{"formula": "BaCu2Se2", "sg": "I4/mmm, #139", "case": "As replacing Se, on 1 of 10 sublattice sites", "xc": "DFT-r2SCAN", "theoretical largest energy gap near the Fermi level [eV]": 0.494, "theoretical HOMO-LUMO gap [eV]": 0.000, "experimental value": "undoped BaCu2Se2 (Pnma): band gap 1.63 eV (diffuse reflectance)"}
{"formula": "Ge3Si3N8", "sg": "Pm", "case": "neutral Si vacancy (site 1 of 3), 28-atom cell", "xc": "DFT-PBEsol", "theoretical largest energy gap near the Fermi level [eV]": 2.079, "theoretical HOMO-LUMO gap [eV]": 0.000}
{"formula": "Si4O7N", "sg": "P1", "case": "close pair", "xc": "HSE06@PBE", "theoretical largest energy gap near the Fermi level [eV]": 3.592, "theoretical HOMO-LUMO gap [eV]": 1.134, "total spin moment per cell [Bohr magnetons]": 2, "largest local magnetic moment (spin contribution) [Bohr magnetons]": 0.329}
{"formula": "N4PbSi2", "sg": "I-42d, #122", "xc": "DFT-HSE06", "remark": "doubtful", "theoretical largest energy gap near the Fermi level [eV]": 2.018}
{"formula": "ordered Ge0.5Si0.5O2", "sg": "P-421m, #113", "case": "neutral Ge monovacancy, 24-site supercell", "xc": "B3LYP", "theoretical largest energy gap near the Fermi level [eV]": 3.062, "theoretical HOMO-LUMO gap [eV]": 0.319, "total spin moment per cell [Bohr magnetons]": 4, "largest local magnetic moment (spin contribution) [Bohr magnetons]": 0.515}
{"formula": "MoSe3TeW", "sg": "P3m1, #156", "xc": "PBE0", "theoretical largest energy gap near the Fermi level [eV]": 1.772, "theoretical HOMO-LUMO gap [eV]": 1.772}
{"formula": "beta-N4Si3", "case": "Al replacing Si, with 16.7% aluminum", "xc": "HSE06+D3(BJ)", "theoretical largest energy gap near the Fermi level [eV]": 4.677, "theoretical HOMO-LUMO gap [eV]": 0.000, "largest local magnetic moment (spin contribution) [Bohr magnetons]": 0.239, "experimental value": "undoped N4Si3 (amorphous): band gap 5.0 eV (stoichiometric)"}
{"formula": "AlGaIn2S6", "sg": "R3, #146", "case": "neutral Al antisite on the In site (site 2 of 2), 30-site supercell", "xc": "HSE03", "theoretical largest energy gap near the Fermi level [eV]": 1.798, "theoretical HOMO-LUMO gap [eV]": 1.798}
{"formula": "Al4SSeTe2", "sg": "P3m1, #156", "case": "Ge replacing Al (site 2 of 4), on 1 of 16 sublattice sites", "xc": "HSE06+D3(BJ)", "theoretical largest energy gap near the Fermi level [eV]": 0.791, "theoretical HOMO-LUMO gap [eV]": 0.000}
{"formula": "ordered In0.5Al0.5Sb", "sg": "R3m, #160", "case": "neutral Sb monovacancy (next to 1 Al and 3 In), 28-site supercell", "xc": "DFT-PBEsol", "theoretical largest energy gap near the Fermi level [eV]": 0.499, "theoretical HOMO-LUMO gap [eV]": 0.000}
{"formula": "zinc-blende AsIn", "xc": "DFT-HSE06", "theoretical largest energy gap near the Fermi level [eV]": 0.554, "theoretical HOMO-LUMO gap [eV]": 0.554, "experimental value": "band gap 0.36 eV (zinc blende)"}
{"formula": "Cl4H2Mg3", "sg": "I4/mmm, #139", "xc": "PBE+D4", "theoretical largest energy gap near the Fermi level [eV]": 3.778, "theoretical HOMO-LUMO gap [eV]": 3.778}
{"formula": "alpha-O2Te", "sg": "P41212, #92", "case": "neutral O monovacancy, 24-site supercell", "xc": "DFT-HSE06", "theoretical largest energy gap near the Fermi level [eV]": 2.413, "theoretical HOMO-LUMO gap [eV]": 2.413, "experimental value": "undoped O2Te (α, P41212): optical gap 3.75 eV"}
{"formula": "Bi3S3SbTe3", "case": "neutral S monovacancy (next to 5 Bi and 1 Sb) in a sheet, 20-site supercell", "xc": "RPBE", "theoretical largest energy gap near the Fermi level [eV]": 0.586, "theoretical HOMO-LUMO gap [eV]": 0.353}
{"formula": "N2OTi2", "sg": "Cmc21, #36", "xc": "DFT-r2SCAN", "theoretical largest energy gap near the Fermi level [eV]": 2.384, "theoretical HOMO-LUMO gap [eV]": 2.384}
{"formula": "B3Ca3LiMgN6", "sg": "R-3m, #166", "xc": "mBJ", "theoretical largest energy gap near the Fermi level [eV]": 3.448, "theoretical HOMO-LUMO gap [eV]": 3.448}